wurtzite AlSb (space group P63mc) was studied in PBE+D3(BJ), where its atomic volume equals 29.2 Å^3/atom. As measured, AlSb (F-43m) has a volume of 28.86 Å³/atom (diffraction).

Within DFT-PBE, HfTaN2 (space group P-6m2, No. 187) is found to have an atomic volume of 11.2 Å^3/atom.